In experiments on unstrained LiBiO3 (Pccn), the optical gap is 1.8 eV (diffuse reflectance). According to HSE06@PBE, LiBiO3 [R-3] (on the lattice of LiNbO3) has a theoretical VBM–CBM gap of 2.8 eV. According to PET-OMat-S (machine-learned potential), the scandium rhenium carbide ScReC2 [P63/mmc] (remark: without LO-TO splitting) has a highest Γ-point phonon frequency of 773 cm⁻¹. According to DFT-r2SCAN, the strontium indium vanadium oxide SrInVO4 [I4mm] (P = 2.5 GPa) (remark: doubtful: the cells may be in different spin or electronic states, so their differences needn't come from the stated change) has an atomic volume of 13 Å^3/atom. As measured, PdS2 (Pbca) has a volume of 18.99 Å³/atom (diffraction). At the DFT-PBEsol level, pyrite-type PdS2 [Pa-3] shows an atomic volume of 17 Å^3/atom.